Simulation summary

In the lab, RbF (Fm-3m) shows a highest zone-centre phonon of 156 cm⁻¹ (far-infrared reflection). Within r2SCAN+rVV10, rock-salt RbF (Fm-3m) (remark: without LO-TO splitting) is found to have a highest Γ-point phonon frequency of 168 cm-1.
Experiment gives Li2IrO3 (C2/m) a highest zone-centre phonon of 640 cm⁻¹ (powder, micro-Raman). Within HSE, α-lithium iridate (remark: without LO-TO splitting) is found to have a highest Γ-point phonon frequency of 626 cm-1.
Measurements on ZnCr2O4 (Fd-3m) find a highest zone-centre phonon of 688 cm⁻¹ (cubic spinel, single crystal, 300 K, Raman scattering). Within AM05, zincochromite (zinc chromite) (remark: without LO-TO splitting) is found to have a highest Γ-point phonon frequency of 662 cm-1.
zircon-type scandium phosphate was studied in vdW-DF3-opt2 (remark: without LO-TO splitting), where its highest Γ-point phonon frequency equals 1049 cm-1.
Measurements on NaI (Fm-3m) find a highest zone-centre phonon of 115 cm⁻¹ (film, far-infrared transmission). Within revPBE+D3, sodium iodide (Fm-3m, no. 225) (remark: without LO-TO splitting) is found to have a highest Γ-point phonon frequency of 135 cm-1.
Experimentally, MgTiO3 (R-3) has a highest zone-centre phonon of 714 cm⁻¹ (powder, 293 K, Raman spectroscopy). Within optB88-vdW, geikielite (magnesium titanate) (R-3, no. 148) (remark: without LO-TO splitting) is found to have a highest Γ-point phonon frequency of 697 cm-1.
Experimentally, BiSbO4 (C2/c) has a highest zone-centre phonon of 783 cm⁻¹ (powder, Raman). kyawthuite (bismuth antimonate) was studied in GGA-PBEsol (remark: without LO-TO splitting), where its highest Γ-point phonon frequency equals 733 cm-1.
stibnite Sb2S3 (Pnma) was studied in r2SCAN+D4 (remark: without LO-TO splitting), where its highest Γ-point phonon frequency equals 346 cm-1.
Measurements on Mg4Ta2O9 (P-3c1) find a highest zone-centre phonon of 823 cm⁻¹ (powder, 84 K, Raman scattering). corundum-type Mg4Ta2O9 (P-3c1) was studied in r2SCAN+rVV10 (remark: without LO-TO splitting), where its highest Γ-point phonon frequency equals 822 cm-1.
In the lab, CaF2 (Fm-3m) shows a highest zone-centre phonon of 320 cm⁻¹ (fluorite, Raman spectroscopy). fluorite calcium fluoride was studied in r²SCAN (remark: without LO-TO splitting), where its highest Γ-point phonon frequency equals 328 cm-1.
Experimentally, CoTiO3 (R-3) has a highest zone-centre phonon of 693 cm⁻¹ (ilmenite, single crystal, 300 K, polarized Raman scattering). Within r2SCAN+D4, ilmenite cobalt titanate (remark: without LO-TO splitting) is found to have a highest Γ-point phonon frequency of 683 cm-1.
Within revTPSS, potassium triniobate (Cmcm, no. 63) (remark: without LO-TO splitting) is found to have a highest Γ-point phonon frequency of 965 cm-1.
Within MS2, Ta2AlC MAX phase (P63/mmc) (remark: without LO-TO splitting) is found to have a highest Γ-point phonon frequency of 685 cm-1.
In the lab, CuCrO2 (R-3m) shows a highest zone-centre phonon of 703 cm⁻¹ (3-layer polytype, powder, Raman). cuprous chromite (R-3m, no. 166) was studied in optB88-vdW (remark: without LO-TO splitting), where its highest Γ-point phonon frequency equals 661 cm-1.
In the lab, CdF2 (Fm-3m) shows a highest zone-centre phonon of 315 cm⁻¹ (300 K, Raman scattering). Within r2SCAN+rVV10, fluorite cadmium fluoride (remark: without LO-TO splitting) is found to have a highest Γ-point phonon frequency of 320 cm-1.
Experimentally, PbF2 (Fm-3m) has a highest zone-centre phonon of 257 cm⁻¹ (300 K, Raman scattering). Within B3LYP, lead fluoride (Fm-3m, no. 225) (remark: without LO-TO splitting) is found to have a highest Γ-point phonon frequency of 239 cm-1.